Simulation summary

HSE gives MgHfNi₄ (F4̄3m) (remark: without LO-TO splitting) a highest phonon wavenumber at q = 0 (without LO–TO splitting) of 360 1/cm.
MACE-MPA-0 (machine-learned potential) gives BaMnAl₆ (P4/mmm) a bulk modulus B of 65 GPa.
r2SCAN+D3(BJ) predicts that Si3CO8 (C2) has a formation enthalpy of -2.35 eV atom⁻¹.
MACE-MPA-0+D3(BJ) (machine-learned potential) predicts that ordered SnTe₀.₂₅S₁.₇₅ (P3m1) (biaxially strained by +1.5% in the (0001) plane) (remark: without LO-TO splitting) has a highest phonon wavenumber at q = 0 (without LO–TO splitting) of 299 1/cm.
Experiment gives unstrained Fe3Ga (Fm-3m) an ordered moment of 1.7 μB (for Fe). r²SCAN predicts that L12 Fe₃Ga (uniaxially strained by -1% along [110]) has a density of states within about 0.2 eV of the Fermi energy of 0.389 states/eV per atom, a mean Fermi speed of 3.602 10⁵ m/s, a near-EF spin polarization of -42.89 %, a maximum local spin moment of 2.590 Bohr magnetons, an elastic strain energy of 0.612 meV per atom and a σ (uniaxial, tension positive) of -1.796 GPa.
GGA-PBEsol gives Nb₄W₂PtCu (R3̄m) a volume of 16.1 Å³/atom.
WC predicts that Sr2Zn3Ga4Pb (P-4m2) (-0.8% uniaxial strain along [110]) has a computed bandgap energy of 0.00 eV.
HSE predicts that Rh₇Ni₂ (P3̄1m) has a net magnetization of 0.51 μB per atom.
DFT-LDA gives C₇H₅N₃S₆ (P1̄) (remark: doubtful: it includes the strain energy of another functional's geometry) a formation enthalpy of 0.12 eV atom⁻¹.
non-SCC DFTB+LJ (tight binding) gives C₁₈H₁₂N₄ (P1̄) a computed bandgap energy of 2.15 eV.
TASK predicts that Pb₅MgSeTe₅ (P3m1) has a harmonic mean of the directional hole effective masses of 0.157 m_e.
GGA-PBEsol gives SrNiCuSi (P6₃mc) a density of states within about 0.2 eV of the Fermi energy of 0.444 states/eV per atom.
r2SCAN+D3(BJ) gives ScIn₂S₄ (R3̄m) (in the unit cell of ScIn₂Se₄) an average nearest-neighbor distance ⟨dNN⟩ of 2.540 Å and a S-site bond distance averaged over the first neighbor shell of 2.590 Å.
r²SCAN predicts that MgGe₆ (Cmcm) has a volumetric mass density of 5.000 g cm⁻³, an average nearest-neighbor distance ⟨dNN⟩ of 2.580 Å, an a-axis length of 3.983 Å, a b lattice parameter of 11.90 Å, a unit-cell parameter c of 12.90 Å and an average nearest-neighbor distance at the 14-coordinate Mg site of 3.418 Å.
HSE predicts that Zr₄SnC₂Sb (P6̄m2) (under 3 GPa pressure) has a density of states within about 0.2 eV of the Fermi energy of 0.326 states/eV per atom.
GGA-PBEsol predicts that Cd2NiO3 (P-3m1) has a net magnetization of 0.33 μB per atom.
HSE gives ordered In₀.₅Ga₀.₅Bi (C2/m) (biaxially strained by +2.4% in the (001) plane) a computed bandgap energy of 0.00 eV.
r²SCAN predicts that ordered RhPdSb₀.₅As₀.₅ (P4mm) (uniaxially strained by +1% along [110]) has a density of states within about 0.2 eV of the Fermi energy of 0.150 states/eV per atom, an elastic strain energy of 0.868 meV per atom and a σ (uniaxial, tension positive) of 1.636 GPa.
r2SCAN+rVV10 predicts that ordered SrSe₀.₈Te₀.₂ (I4/m) has a harmonic mean of the directional hole effective masses of 0.444 m_e.
r2SCAN+rVV10 gives ordered AuAl₀.₂₅Ga₀.₇₅O₂ (P1) (remark: doubtful: it includes the strain energy of another functional's geometry) a formation enthalpy of -1.27 eV atom⁻¹.
EAM (force field) gives PtTi7 (Fm-3m) a bulk modulus B of 109 GPa.
r²SCAN predicts that Mg₆S₂Se₃Te (Pm) has an average nearest-neighbor distance at the 4-coordinate Mg site of 2.570 Å.
GGA-PBEsol predicts that Al4P3Sb (P-4m2) (on the lattice of Al4As3Sb) (remark: doubtful) has a harmonic mean of the directional hole effective masses of 0.353 m_e.
r²SCAN predicts that YTi2N3 (I4/mmm) (+2% biaxial strain in the (001) plane) has a (001) out-of-plane strain of -0.996 %.
HSE predicts that Bi₁₂HfO₂₀ (I23) (biaxially strained by +3.6% in the (001) plane) has a computed bandgap energy of 3.41 eV.
GGA-PBEsol predicts that CaPb₂Te₃ (Immm) (uniaxially strained by -0.5% along [010]) has an electron effective mass m* of 0.15 m_e.
r2SCAN+rVV10 gives molybdenum(VI) oxide (Cmcm) (uniaxially strained by +1% along [010]) a maximum first-shell bond length around molybdenum of 1.669 Å and a mean transverse strain ε_trans of -0.059 %.
r2SCAN+rVV10 gives C6H14Fe2N4O4Se2 (P-1) a harmonic mean of the directional hole effective masses of 2.115 m_e.
GGA-PBEsol gives Pb3CdSeTe3 (Cm) (+3% biaxial strain in the (001) plane) (remark: doubtful) an electron effective mass m* of 0.17 m_e.
r2SCAN+D3(BJ) gives Sc₂Si₄O₁₁ (P1̄) (under 1.5 GPa pressure) a volume of 13.9 Å³/atom.
PET-OMAD-S (machine-learned potential) gives TiMo (C2/m) a bulk modulus B of 165 GPa.
PET-OMat-S (machine-learned potential) gives RuMo2SiN2 (P4mm) a modulus of rigidity (Hill average) of 89.11 GPa, a VRH Young's modulus of 239.8 GPa, a c11 of 512.0 GPa, a c12 of 239.8 GPa, a c13 of 134.0 GPa and a c33 of 358.6 GPa.